Calculated properties

compound & space group & system & lab value & theory & remark & calculated bandgap [eV] \\
\hline
bismuth tungstate (Bi$_{2}$WO$_{6}$) & Aea2 & biaxially strained by -1.5% in the (001) plane & - & r2SCANh & - & 3.31 \\
Ba$_{3}$ZrTi$_{2}$O$_{9}$ & Amm2 & biaxially strained by +1% in the (001) plane & - & GW (G₀W₀@r2SCAN) & - & 3.54 \\
Sc4Pt3In & R-3m & - & - & r2SCAN+rVV10 & - & 0.00 \\
defect chalcopyrite mercury gallium selenide & - & +3% [001] uniaxial strain & unstrained HgGa2Se4 (I-4): band gap 1.95 eV & HSE06@PBE & - & 1.75 \\
MgHg$_{2}$SSe$_{2}$ & P3m1 & - & - & PBEsol+D3(BJ) & - & 0.00 \\
CsNpAgS$_{3}$ & Cmcm & biaxially strained by +1.2% in the (001) plane & - & DFT-HSE06 & doubtful & 1.94 \\
gallium dibromide (GaBr$_{2}$) & C2/m & - & - & evGW0@PBEsol & - & 4.39 \\
InGa6N3As4 & R3m & - & - & DFT-PBEsol & - & 0.00 \\
Ca$_{2}$NiN$_{2}$ & C2/m & ε = +1% along [010], all other strain components zero & - & DFT (LDA) & - & 0.00 \\
C$_{3}$H$_{9}$ClSi & P2$_{1}$/m & biaxially strained by +2% in the (100) plane & - & r2SCAN+D3(BJ) & - & 6.43 \\
WMo$_{2}$Ni & R-3m & constrained to the NbMo$_{2}$Ni lattice & - & optB88-vdW & - & 0.00 \\
Sn$_{2}$AlTaO$_{6}$ & R-3 & - & - & rev-vdW-DF2 & - & 1.97 \\
Ga$_{6}$Al$_{2}$Se$_{5}$S$_{3}$ & P3m1 & pressure: 3 GPa & - & CAM-B3LYP & - & 4.20 \\
MoCo & Pnma & - & - & DFT-PBEsol & - & 0.00 \\
zincblende mercuric oxide & - & - & HgO (montroydite, Pnma): band gap 1.9 eV & PBE0 & - & 0.00 \\
Na$_{3}$TeF & Pm-3m & biaxially strained by +1% in the (001) plane & - & DSH & - & 3.80 \\
CuAlSSe & I2$_{1}$2$_{1}$2$_{1}$ & - & - & DFT-HSE06 & - & 2.67 \\
Mg$_{4}$SiGeO$_{8}$ & F-43m & biaxially strained by +0.75% in the (001) plane & - & TASK & - & 5.94 \\
C$_{2}$N$_{4}$O$_{4}$S$_{3}$ & C2/c & biaxially strained by -2% in the (001) plane & - & DD-r2SCANH & - & 3.95 \\
MnCoB2 & Pmc21 & at 6 GPa & - & HISS & - & 0.00 \\
α-oxygen & - & pressure: 4.5 GPa & - & r2SCAN+D3(BJ) & - & 1.39 \\
Mg$_{3}$CdZn$_{3}$O$_{7}$ & R3m & - & - & DFT-HSE06 & - & 2.09 \\
Ca$_{2}$Co$_{2}$SiN & Immm & biaxially strained by -1.5% in the (010) plane & - & PBEsol+DMFT & - & 0.00 \\
Mg2Cd4Se2S3Te & Cm & - & - & DFT-r2SCAN & - & 1.36 \\
FeCuAl & P4/nmm & moments aligned in the same direction & - & DFT-HSE06 & - & 0.00 \\
Ni$_{3}$AgSn$_{3}$ & Cm & constrained to the Ni$_{3}$CuSn$_{3}$ lattice & - & HSE12s & - & 0.00 \\
TcPt$_{3}$O$_{6}$ & Cmmm & biaxially strained by +3% in the (010) plane & - & DFT-HSE06 & - & 0.00 \\
BaGa$_{6}$ & Cmcm & - & - & HSEsol & - & 0.00 \\
PbHfSe3 & Amm2 & - & - & CAM-B3LYP & - & 3.16 \\
Sn4S6SeTe & R3m & +5.4% shear strain between [11-20] and [0001] & - & mBJ & - & 0.88 \\
Fe$_{2}$Co$_{3}$Ga & P-3m1 & - & - & DFT-r2SCAN & - & 0.00 \\
WMn$_{2}$B$_{4}$ & Immm & (010)-plane biaxial strain: +4.5%, cell clamped out of plane & - & DFT-r2SCAN & - & 0.00 \\